Simulation summary

RbAu2Br5Cl2 (C2/c, no. 15), spin-unpolarized by r2SCAN+rVV10 -> formation enthalpy -0.65 eV per atom
Zr5ZnSb3 (P63/mcm, no. 193) by r²SCAN -> ρ 7.80 g cm⁻³, signed distance to the hull of all other phases (positive above) -65 meV atom⁻¹, cohesive energy 4.99 eV per atom, DOS at EF 0.42 per eV per atom
Ta3Rh2IrSn3 (Imm2, no. 44) by r²SCAN -> formation enthalpy -0.56 eV per atom
InVF6 (Imma) by harmonic phonons (r2SCAN+U, with PBE+U's Born charges) -> r2SCAN+U frequency of the lowest zone-center optical mode (imaginary reported as negative) 78 cm-1, r2SCAN+U wavenumber of the highest optical mode at Γ excluding the non-analytical term 610 cm-1, wavenumber of the softest cell-doubling mode from r²SCAN+U (negative when imaginary) 28 cm-1, wavenumber of the largest imaginary mode at the r²SCAN+U level (written as negative, 0 if absent) 0 cm-1, phonon ω_max (r2SCAN+U) 639 cm-1, ⟨ωph⟩ (r2SCAN+U) 281 cm-1
Hf8Rh5B6 (Pm-3m, no. 221) by r²SCAN -> ρ 11.90 g cm⁻³, signed distance to the hull of all other phases (positive above) 774 meV atom⁻¹, cohesive energy 6.30 eV per atom, DOS at EF 0.92 per eV per atom
YRhP (P-62m, no. 189) by GGA-PBE -> ρ 7.15 g cm⁻³, signed distance to the hull of all other phases (positive above) 35 meV atom⁻¹, cohesive energy 5.71 eV per atom, DOS at EF 0.77 per eV per atom
GeVO4 (I41md) by r²SCAN -> magnetic moment per atom 0.00 μB/atom
HeCoF3 (I4/mcm, no. 140) by HSE -> calculated Eg (direct) 4.08 eV, ρ 3.56 g cm⁻³
KH4F5 (C2221, no. 20) by r2SCAN+rVV10 -> volume 12.4 Å3/atom
CaBiO2Cl (Amm2) by r2SCAN+rVV10 -> ρ 5.40 g cm⁻³, cohesive energy 4.59 eV per atom
UPtAs (Cc) by r²SCAN -> maximum magnetic moment on an individual atom 2.48 Bohr magnetons, Js 0.51 T, abs((N_↑ − N_↓)/(N_↑ + N_↓)) at EF 64 %, energy of the lowest non-ferromagnetic order relative to the ferromagnetic state 4.4 meV per magnetic atom
CoTiCl5 (C2/m) by r2SCAN+U+rVV10 -> maximum magnetic moment on an individual atom 2.66 Bohr magnetons, Js 0.00 T, energy of the lowest non-ferromagnetic order relative to the ferromagnetic state -6 meV per magnetic atom
CaY2O4 (Cmc21, no. 36) by r²SCAN -> ρ 4.83 g cm⁻³, signed distance to the hull of all other phases (positive above) 74 meV atom⁻¹, cohesive energy 6.71 eV per atom
CrP2O7 (P21, no. 4) by r2SCAN+rVV10 -> energy of the lowest non-ferromagnetic order relative to the ferromagnetic state 6 meV per magnetic atom
MoO2 (C2/m, no. 12) by r2SCAN+U -> formation enthalpy -1.98 eV per atom; vs experiment: MoO2 (P21/c): formation enthalpy -588.9 kJ/mol (298 K)
AgMg3InS5 (C2/m) by r²SCAN -> formation enthalpy -1.19 eV per atom
PrMn2(AsO4)3 (C2/c, no. 15) by r²SCAN -> ρ 4.40 g cm⁻³, signed distance to the hull of all other phases (positive above) 80 meV atom⁻¹
MnRuOBr4 (P2/m, no. 10) by r2SCAN+U+rVV10 -> formation enthalpy -0.93 eV per atom
Si9Sb (P-3m1, no. 164) by HSE -> calculated Eg (direct) 1.85 eV
La4Pt11Au3 (R-3m, no. 166) by r²SCAN -> magnetic moment per atom 0.00 μB/atom
rock-salt ScBi (Fm-3m, no. 225) by r²SCAN -> magnetic moment per atom 0.00 μB/atom
LiAlO2 (I-42d, no. 122) by HSE06, on the structure from HSE06 -> ε∞ (HSE06) 2.62
KClO3 phase I by HSE -> calculated Eg (direct) 7.36 eV, ρ 2.24 g cm⁻³, signed distance to the hull of all other phases (positive above) 145 meV atom⁻¹; vs experiment: band gap 8.0 eV (reflection and photoemission yield spectra), density 2.34 g/cm³ (monoclinic)
CsNaFeO3 (Cmcm, no. 63) by r2SCAN+U -> volume 15.3 Å3/atom